Calculated properties

When Co3Ni2Cu3Al8 (space group Pmm2) (at 10 GPa) is calculated with EAM (force field), the cell volume per atom is 12.4 Å³ per atom.

We ran SevenNet-0 (machine-learned potential) on CsLaAl2Ge2 (space group Pmm2) (-1.2% biaxial strain in the (001) plane) and found that its cell volume per atom is 27.0 Å³ per atom.

We ran DFT (PBE) on tetragonal ordered BaZr0.5Hf0.5O3 (space group P4/mmm) and found that its cell volume per atom is 14.9 Å³ per atom.

We ran DFT (PBE) on rhombohedral CdMnO2 (space group R-3m) (at 10 GPa) and found that its cell volume per atom is 11.6 Å³ per atom.

We ran DFT-LDA on WCrGe2Si2 (space group Amm2) (-1% biaxial strain in the (100) plane) and found that its cell volume per atom is 13.0 Å³ per atom.

We ran DFT (PBE) on 2H-SiC (+1% biaxial strain in the (0001) plane) and found that its cell volume per atom is 10.7 Å³ per atom. Experiment gives unstrained SiC (P63mc) a volume of 10.34 Å³/atom (diffraction).

We ran DFT (PBE) on rhombohedral AgNbO3 (space group R-3) and found that its cell volume per atom is 13.9 Å³ per atom. When AgNbO3 (Pbcm) is measured, the volume is 12.15 Å³/atom (292 K, diffraction).

We ran DFT (PBEsol) on CuAu-ordered InGaP2 (space group P-4m2) (+1.5% uniaxial strain along [110]) and found that its cell volume per atom is 22.7 Å³ per atom.

We ran PET-OMAD-S (machine-learned potential) on monoclinic SrC2N2S2 (space group C2/c) (-3% biaxial strain in the (001) plane) and found that its cell volume per atom is 17.9 Å³ per atom. Experiment gives unstrained SrC2N2S2 (C2/c) a volume of 19.12 Å³/atom (diffraction).

When L12 PtNi3 (space group Pm-3m) is calculated with DFT (PBE), the cell volume per atom is 12.2 Å³ per atom.

We ran DFT (PBE) on orthorhombic ZnSiN2 and found that its cell volume per atom is 10.6 Å³ per atom.

We ran DFT (PBE) on BaSrAl8 (space group Cmmm) and found that its cell volume per atom is 23.0 Å³ per atom.

We ran PET-OMAD-S (machine-learned potential) on hexagonal SnC (space group P63mc) and found that its cell volume per atom is 15.9 Å³ per atom.

We ran PET-OMat-S (machine-learned potential) on monoclinic In3BN4 (space group Pm) and found that its cell volume per atom is 13.3 Å³ per atom.

We ran PET-OMat-S (machine-learned potential) on rhombohedral Mg2TiGeO6 (space group R3) (at 15 GPa) and found that its cell volume per atom is 9.5 Å³ per atom.

We ran DFT (PBEsol) on Ga2AlAs3 (space group P3m1) and found that its cell volume per atom is 22.8 Å³ per atom.

We ran DFT (PBE) on Co4GeSi3 (space group R3) and found that its cell volume per atom is 11.3 Å³ per atom.

When SnSi3 (space group R3m) (+0.5% uniaxial strain along [11-20]) is calculated with AM05, the cell volume per atom is 23.8 Å³ per atom.

When PtNiCo3 (space group P3m1) is calculated with SevenNet-0 (machine-learned potential), the cell volume per atom is 13.0 Å³ per atom.

When orthorhombic ordered In0.25Ga0.5Al0.25Sb (space group Pmm2) (-2.4% biaxial strain in the (001) plane) is calculated with DFT (PBEsol), the cell volume per atom is 29.4 Å³ per atom.

When cubic perovskite PbZrO3 is calculated with DFT (PBE), the cell volume per atom is 14.6 Å³ per atom. Experiment gives PbZrO3 (Pbam) a volume of 14.27 Å³/atom (100 K, diffraction).

When trigonal Cd2HgZn3Te6 (space group P3m1) (P3m1 order with 30% unlike pairs) is calculated with Stillinger-Weber (force field), the cell volume per atom is 31.0 Å³ per atom.

When Ni2In-type CaH2 is calculated with DFT (r2SCAN), the cell volume per atom is 11.1 Å³ per atom. As measured, CaH2 (Pnma) has a volume of 12.25 Å³/atom (150 K, diffraction).

When tetragonal HfSiSe (space group P4/nmm) (-1% biaxial strain in the (001) plane) is calculated with DFT (PBEsol), the cell volume per atom is 17.4 Å³ per atom. In experiments on unstrained HfSiSe (P4/nmm), the volume is 18.27 Å³/atom (diffraction).